Simulation summary

formula & symmetry & method & remark & result & expt. \\
\hline
CeCu2Si2 & I4/mmm & r²SCAN+D4 & - & spin magnetic moment μ$_{S}$ on the cerium atom 0.78 μB & ordered moment 0.1 μB (ThCr2Si2 type, for Ce, incommensurate spin-density-wave order, neutron diffraction) \\
CeIr2 & Fd-3m & revPBE+D3 & - & spin magnetic moment μ$_{S}$ on the cerium atom 0.00 μB & - \\
CeSn$_{3}$ & No. 221 & LDA & - & spin magnetic moment μ$_{S}$ on the cerium atom 0.00 μB & - \\
CeCoIn$_{5}$ & No. 123 & optB86b-vdW & - & spin magnetic moment μ$_{S}$ on the cerium atom 0.74 μB; spin magnetic moment μ$_{S}$ on the cobalt atom 0.01 μB & - \\
CePt & No. 63 & RPBE & - & spin magnetic moment μ$_{S}$ on the cerium atom 0.53 μB & - \\
CeRu2Si2 & I4/mmm & rev-vdW-DF2 & - & spin magnetic moment μ$_{S}$ on the cerium atom 0.00 μB & - \\
CeRhAs & No. 62 & vdW-DF-cx & - & spin magnetic moment μ$_{S}$ on the cerium atom 0.00 μB & - \\
CeWO$_{4}$Cl & No. 7 & PBE+D3 & - & spin magnetic moment μ$_{S}$ on the cerium atom 0.83 μB & - \\
CaC2-type cerium dicarbide & - & HSEsol & - & spin magnetic moment μ$_{S}$ on the cerium atom 0.93 μB & ordered moment 1.74 μB (for Ce, 5 K, neutron powder diffraction) \\
CeRhIn$_{5}$ & No. 123 & r2SCAN & - & spin magnetic moment μ$_{S}$ on the cerium atom 0.96 μB & ordered moment 0.59 μB (tetragonal HoCoGa5-type, single crystal, for Ce, neutron diffraction refinement) \\
Ce$_{7}$Ni$_{3}$ & No. 186 & r2SCAN & - & spin magnetic moment μ$_{S}$ on the cerium atom 0.90 μB & - \\
monazite-type cerous phosphate & - & LAK & - & spin magnetic moment μ$_{S}$ on the cerium atom 0.96 μB & - \\
CePt2 & Fd-3m & r²SCAN+D3 & - & spin magnetic moment μ$_{S}$ on the cerium atom 1.00 μB & - \\
Ce$_{3}$Ga$_{3}$Ge$_{2}$O$_{10}$S$_{3}$ & No. 190 & LAK & - & spin magnetic moment μ$_{S}$ on the cerium atom 0.94 μB & - \\
CeNiC$_{2}$ & No. 38 & PBE & - & spin magnetic moment μ$_{S}$ on the cerium atom 0.42 μB & ordered moment 0.25 μB (orthorhombic CeNiC2 type, for Ce, neutron diffraction) \\
NaCl-type cerium monosulfide & - & PBE & - & spin magnetic moment μ$_{S}$ on the cerium atom 0.51 μB & ordered moment 0.57 μB (for Ce) \\
C15 cerium dialuminide & - & HSE06+D3 & - & spin magnetic moment μ$_{S}$ on the cerium atom 1.07 μB & ordered moment 0.89 μB (for Ce, maximum value in modulated-moment structure) \\
Ce$_{3}$Pd$_{3}$Bi$_{4}$ & No. 220 & revPBE & - & spin magnetic moment μ$_{S}$ on the cerium atom 0.49 μB & - \\
skutterudite CeRu₄Sb₁₂ & - & LDA & - & spin magnetic moment μ$_{S}$ on the cerium atom 0.00 μB & - \\
Ce$_{15}$B$_{8}$N$_{25}$ & No. 167 & HSEsol & - & spin magnetic moment μ$_{S}$ on the cerium atom 0.92 μB & - \\
cerium hexaboride (CeB$_{6}$) & No. 221 & vdW-DF2 & - & spin magnetic moment μ$_{S}$ on the cerium atom 0.99 μB & ordered moment 0.7 μB (CaB6 type, for Ce, 1.3 K) \\
CeN & Fm-3m & rVV10 & - & spin magnetic moment μ$_{S}$ on the cerium atom 0.42 μB & - \\
skutterudite CeRu₄P₁₂ & - & revPBE+D3 & - & spin magnetic moment μ$_{S}$ on the cerium atom 0.00 μB & - \\
Tl$_{2}$CeP$_{2}$S$_{7}$ & No. 14 & BLYP & it relaxed far from the starting structure & spin magnetic moment μ$_{S}$ on the cerium atom 0.99 μB & - \\
filled skutterudite CeOs$_{4}$P$_{12}$ & - & r²SCANh & - & spin magnetic moment μ$_{S}$ on the cerium atom 0.82 μB & - \\
skutterudite CeFe₄P₁₂ & - & optB86b-vdW & - & spin magnetic moment μ$_{S}$ on the cerium atom 0.00 μB & - \\
hexagonal Ce$_{3}$Al & - & BLYP & - & spin magnetic moment μ$_{S}$ on the cerium atom 0.73 μB & - \\
CeNi$_{2}$Al$_{3}$ & No. 191 & optB86b-vdW & - & spin magnetic moment μ$_{S}$ on the cerium atom 0.00 μB & - \\
cerium tritelluride (CeTe$_{3}$) & No. 63 & revPBE & it relaxed far from the starting structure & spin magnetic moment μ$_{S}$ on the cerium atom 0.74 μB & - \\
CsCeCdSe$_{3}$ & No. 63 & HSEsol & - & spin magnetic moment μ$_{S}$ on the cerium atom 0.99 μB & - \\
dicerium trioxide (Ce$_{2}$O$_{3}$) & No. 164 & HSEsol & - & spin magnetic moment μ$_{S}$ on the cerium atom 0.92 μB & - \\
CeIn$_{3}$ & No. 221 & revPBE+D3 & - & spin magnetic moment μ$_{S}$ on the cerium atom 0.72 μB & ordered moment 0.65 μB (AuCu3 type, for Ce) \\